Computed values

Task: estimate the OFR2 result for orthorhombic Mo₂C.
Answer: formation energy per atom -0.17 eV atom⁻¹
In experiments on it, the formation enthalpy is -52.3 kJ/mol (orthorhombic, 298 K).

Q: What does PET-OMat (a learned potential that was trained on PBE), at its own relaxed structure and not DFT's give for the calcium carbide CaC₂ in I4/mmm?
A: The formation energy per atom is -0.01 eV atom⁻¹.
In experiments on it, the formation enthalpy is -59.1 kJ/mol (298 K).

Q: What does MS2 give for K₃B₆O₁₀Br in R3m?
A: The formation energy per atom is -2.41 eV atom⁻¹.

Task: estimate the RPBE result for phenakite-type Li₂BeF₄.
Answer: formation energy per atom -3.04 eV atom⁻¹
In the lab, Li2BeF4 (R-3) shows a formation enthalpy of -544.25 kcal/mol, or -3.3716 eV/atom (298 K).

Q: What does PBE+D3 give for CeTe3 in Cmcm?
A: The formation energy per atom is -0.98 eV atom⁻¹.

Task: estimate the AM05 result for A15 V₃Sn.
Answer: formation energy per atom -0.12 eV atom⁻¹
In experiments on V3Sn (Pm-3n), the formation enthalpy is -66.9 kJ/mol (cubic, 298 K).

Task: estimate the HSE06+D3 result for Ba₂Cu₃O₄Cl₂ in I4/mmm.
Answer: formation energy per atom -1.71 eV atom⁻¹

Q: What does DFT (PBE) give for IrS2 in Pnma?
A: The formation energy per atom is -0.41 eV atom⁻¹.
In the lab, IrS2 (Pnma) shows a formation enthalpy of -138 kJ/mol, or -0.4768 eV/atom.

Q: What does vdW-DF2 give for sinoite (Si₂ON₂)?
A: The formation energy per atom is -1.61 eV atom⁻¹.
When Si2ON2 (Cmc21) is measured, the formation enthalpy is -888 kJ/mol (powder, 298.15 K, Knudsen-cell mass spectrometry).

Task: estimate the r2SCAN meta-GGA result for rock-salt VN in Fm-3m.
Answer: formation energy per atom -1.19 eV atom⁻¹
Experimentally, VN (Fm-3m) has a formation enthalpy of -217.2 kJ/mol (298 K).

Task: estimate the DFT (PBEsol) result for the zinc arsenide ZnAs in Pbca.
Answer: formation energy per atom -0.11 eV atom⁻¹

Q: What does r²SCAN+rVV10 give for IrSn2 in Fm-3m?
A: The formation energy per atom is -0.32 eV atom⁻¹.